First-principles data

With GGA-PBEsol, we obtain for Sb substituting for Te (site 1 of 5) in Mg2Cd2ZnTe5 (Cm) (1 in 15) (remark: doubtful: the moment doesn't fit the electron count, so bands are partly filled on this k-mesh) a net μ$_{spin}$ per cell of 0.555 μB and a maximum local spin moment of 0.127 μB. With HSE, we obtain for orthorhombic Fe$_4$PdNi$_7$ (Cmmm) a calculated band gap of 0.0 eV. With GGA-PBEsol, we obtain for the (10-10) surface plane of hexagonal LaCuIn (P-62m) (19.3 Å thin film) a near-Fermi-level density of states (DOS, window half-width ≈ 0.2 eV) of 0.754 states/eV per atom. Calculations on a $\mathrm{Li_{Cu}}$ center in cubic TiAgCu$_4$ (F-43m) (1 of 16 replaced) with r²SCAN+SOC (remark: doubtful: it includes the strain energy of another functional's geometry) yield a substitutional energy of 0.2 eV. With HSE, we obtain for tetragonal SnAs (I4mm) a calculated band gap of 0.0 eV. Calculations on a neutral $\mathrm{Ca_{i}}$ center in rhombohedral CaIn$_2$TiO$_6$ (R3) (supercell size: 40 atoms) with N12 yield a net μ$_{spin}$ per cell of 1.928 μB and a maximum local spin moment of 0.739 μB. Calculations on the (0 1 0) surface plane of monoclinic CdSnGe$_2$O$_6$ (C2/c) (10.0 Å thin film) with HSE12s yield a calculated smallest direct gap of 2.528 eV. With GGA-PBEsol, we obtain for Au4SiSb11Se12 (Cm) a cell parameter a of 22.54 angstrom, a lattice parameter b of 7.831 angstrom and a lattice parameter c of 8.019 angstrom. Calculations on the (11-20) surface of CaZnGe (P-6m2) (8.4 Å film) with vdW-DF3-opt2 (remark: doubtful: it includes the strain energy of another functional's geometry) yield an E$_{surf}$ of 1.1 J/m^2. Calculations on the (1 1 0) surface plane of monoclinic La$_2$Si$_2$O$_7$ (C2/m) (17.0 Å thin film) with HISS yield a calculated smallest direct gap of 6.055 eV. Calculations on triclinic Fe$_4$Sb$_4$SeS$_3$ (P1) with MACE-MPA-0 (machine-learned potential) yield a V/N of 17 Å³ per atom. Calculations on a $\mathrm{Mg_{Ta}}$ center in L12 TaRh$_3$ (1 of 8 replaced) with GGA-PBEsol yield a substitutional energy of 1.6 eV. With HSE, we obtain for the (110) surface of Sr2ZnPAs (Cmc21) (8.2 Å film) a VBM depth below vacuum of 3.3 eV. Calculations on a $\mathrm{Pb_{V}}$ center in orthorhombic Ca$_3$VN$_3$ (Cmcm) (1 of 4 replaced) with r²SCAN yield a net μ$_{spin}$ per cell of 1 μB and a maximum local spin moment of 0.388 μB. Calculations on rhombohedral CrSiTe$_3$ (R-3) with r²SCAN+D3(BJ) yield a cell parameter a of 6.796 angstrom and a lattice parameter c of 20.77 angstrom. Experiment gives it a = 6.761, c = 20.665 Å (trigonal layered van der Waals, 300 K, hexagonal setting, synchrotron powder XRD). With rev-vdW-DF2, we obtain for monoclinic BiSb$_3$SeTe$_5$ (Pm) a V/N of 32 Å³ per atom. With r²SCAN, we obtain for the (10-10) surface plane of rhombohedral ordered Ta$_{1.5}$Nb$_{1.5}$Pt (R32) (6.3 Å thin film) an E$_{surf}$ of 2.7 J/m^2. Calculations on trigonal Zr$_6$CuBi$_2$ (P31m) with BEEF-vdW yield a near-Fermi-level density of states (DOS, window half-width ≈ 0.4 eV) of 0.872 states/eV per atom. Calculations on a sheet of GeSbTe3 (R-3) (1 layer) with DFT-LDA yield a calculated band gap of 0.7 eV. With DFT-LDA, we obtain for the (101) surface of MgY8S4 (I4/m) (7.3 Å film) a workfunction of 2.6 eV. Calculations on rhombohedral Mg$_4$PtSi$_2$ (R-3m) with GGA-PBEsol yield a lowest ω$_{opt}$(Γ) (< 0 if imaginary) of 100.6 cm^-1. Calculations on a neutral $\mathrm{Ti_{i}}$ center in trigonal Hf$_3$TiS$_4$Se$_4$ (P-3m1) (supercell size: 36 atoms) with rVV10 yield a near-Fermi-level density of states (DOS, window half-width ≈ 0.4 eV) of 0.376 states/eV per atom. With DFT-LDA, we obtain for monoclinic SnZrGe$_2$O$_7$ (C2) a calculated largest energy gap near the Fermi level of 2.918 eV and a calculated electronic gap between occupied and empty levels of 2.918 eV. With r²SCAN, we obtain for a $\mathrm{Ga_{Zn}}$ center (site 3 of 3) in monoclinic ordered Hg$_{0.4}$Zn$_{0.6}$S (Cm) (1 of 9 replaced) a cell parameter a of 13.14 angstrom, a lattice parameter b of 3.924 angstrom, a lattice parameter c of 9.830 angstrom, a mean dopant-site bond length (CN = 4) of 2.317 angstrom and a change in average atomic volume of 1.426 %. With HSEsol+SOC, we obtain for the (10-10) surface plane of hexagonal Sc$_6$RuP$_2$ (P-62m) (6.2 Å thin film) a calculated band gap of 0.0 eV. Calculations on a neutral $\mathrm{V_{Nb}}$ center in hexagonal ZrNbRh$_6$ (P6$_3$/mmc) (supercell size: 48 atoms) with r²SCAN yield a near-Fermi-level density of states (DOS, window half-width ≈ 0.4 eV) of 0.868 states/eV per atom. With r²SCAN+D3(BJ), we obtain for a neutral $\mathrm{Ag_{Pt}}$ center (next to 3 Ag and 9 Pt) in monoclinic Pt$_3$Ag (C2/m) (supercell size: 36 atoms) a near-Fermi-level density of states (DOS, window half-width ≈ 0.4 eV) of 0.970 states/eV per atom. Calculations on a neutral $\mathrm{V_{Sr}}$ center in cubic Sr$_3$Ni$_4$Ge$_4$ (I-43m) (33-atom supercell, elemental reference states) with r²SCAN yield a ΔE$_f$ of 2.1 eV. Calculations on a $\mathrm{Bi_{Te}}$ center (site 2 of 3) in tetragonal Mg$_3$Cd$_2$ZnTe$_6$ (P-4m2) (1 of 24 replaced) with r²SCAN yield a cell parameter a of 4.545 angstrom, a lattice parameter c of 19.48 angstrom, a mean dopant-site bond length (CN = 4) of 2.873 angstrom and a change in average atomic volume of 0.360 %. Calculations on triclinic CsHg (P-1) with r²SCAN yield a V/N of 49 Å³ per atom. With vdW-DF-cx, we obtain for the (10-10) surface plane of hexagonal Mg$_3$La$_3$Ir$_2$Au (P-62m) (6.5 Å thin film) (remark: doubtful: it includes the strain energy of another functional's geometry) an E$_{surf}$ of 1.4 J/m^2. Calculations on a $\mathrm{Fe_{Co}}$ center (next to 8 Co and 4 Nb) in tetragonal TaNbCo$_5$Ni (P4/mmm) (1 of 20 replaced) with r²SCAN yield a cell parameter a of 3.641 angstrom, a lattice parameter c of 7.182 angstrom and a mean dopant-site bond length (CN = 12) of 2.584 angstrom.